First-principles data

When beta-MoB (Cmcm) is calculated with DFT-PBE, the volume is 10.4 Å³/atom. Measurements on MoB (I41/amd) find a volume of 10.23 Å³/atom (diffraction). When Dy2SiTe (Pm, #6) is calculated with DFT-PBEsol, the volume is 26.0 Å³/atom. We ran DFT-PBE on LaOsB (P4/nmm) and found that its volume is 21.5 Å³/atom. We ran r2SCAN+D4 on GeCH6 (Cmc21) and found that its volume is 11.6 Å³/atom. When KFeS2 (I-42d) is calculated with DFT-r2SCAN, the volume is 25.4 Å³/atom. Experimentally, KFeS2 (C2/c) has a volume of 24.80 Å³/atom (diffraction). We ran DFT-r2SCAN on PrMn2As3O12 (P3, #143) and found that its volume is 11.2 Å³/atom. We ran DFT-r2SCAN on ordered Hf0.5Zr0.5Ge2 (Amm2, #38) and found that its volume is 18.0 Å³/atom. When Bi2TeS (P3m1) is calculated with DFT-PBE, the volume is 32.9 Å³/atom. When ordered Zr0.2Ti0.8Be (P4/mmm, #123) is calculated with DFT-r2SCAN, the volume is 13.2 Å³/atom. We ran DFT-PBE on Li2Ga2PbSn (P6_3mc, #186) and found that its volume is 22.9 Å³/atom. When BaZnPH (P4/nmm, #129) is calculated with DFT-r2SCAN, the volume is 20.2 Å³/atom. When CsTlMgSe2 (I-4m2, #119) is calculated with HSEsol, the volume is 33.2 Å³/atom. We ran DFT-PBE on La3Lu5O12 (Pm, #6) and found that its volume is 14.6 Å³/atom. We ran DFT-r2SCAN on NaHfTe2 (R-3m, #166) and found that its volume is 27.6 Å³/atom. We ran DFT-r2SCAN on AgCaF5 (P-1, #2) and found that its volume is 14.6 Å³/atom. When KMgP3O9 (R3, #146) is calculated with DFT-r2SCAN, the volume is 15.0 Å³/atom. Measurements on KMgP3O9 (P-6c2) find a volume of 13.19 Å³/atom (diffraction). We ran DFT-r2SCAN on K2Ge4Se4S5 (P1) and found that its volume is 27.1 Å³/atom. We ran DFT-r2SCAN on KCuScSe3 (Cmcm) and found that its volume is 24.4 Å³/atom. We ran DFT-r2SCAN on Be2BPN4 (I-42m, #121) and found that its volume is 7.2 Å³/atom. When Pd2Pt4Cu3Zn3 (P4/mmm, #123) (no spin) is calculated with DFT-r2SCAN, the volume is 13.7 Å³/atom. We ran DFT-PBE on Fe2TaGa (Fm-3m) and found that its volume is 12.9 Å³/atom. We ran DFT-r2SCAN on Mg2CoMn3O8 (C2/m, #12) and found that its volume is 10.5 Å³/atom. When HfV2N3 (P2/c, #13) is calculated with DFT-r2SCAN, the volume is 10.1 Å³/atom. We ran DFT-r2SCAN on Co7Ga (Fm-3m, #225) and found that its volume is 11.2 Å³/atom. When brownmillerite-type Sr2Co2O5 (Ima2, #46) is calculated with DFT-r2SCAN, the volume is 13.0 Å³/atom. In experiments on it, the volume is 13.36 Å³/atom (diffraction). We ran r2SCAN+U on β-NiO(OH) (C2/m, #12) and found that its volume is 8.4 Å³/atom. We ran DFT-r2SCAN on MnCuP (Pnma, #62) and found that its volume is 13.4 Å³/atom. When Rb4EuSi2Te6 (R3) is calculated with DFT-PBE, the volume is 40.5 Å³/atom. When CsMgI3 (Pm-3m) is calculated with DFT-r2SCAN, the volume is 40.5 Å³/atom. When Cu3(SeO3)2Cl2 (C2/m, #12) is calculated with r2SCAN+rVV10, the volume is 15.0 Å³/atom. In experiments on Cu3(SeO3)2Cl2 (C2/m), the volume is 15.19 Å³/atom (292 K, diffraction). When Tl2AuNbO4 (Amm2) is calculated with r2SCAN+rVV10, the volume is 16.2 Å³/atom. We ran DFT-PBEsol on ordered Rb0.4Na0.6N3 (P-1, #2) and found that its volume is 17.2 Å³/atom.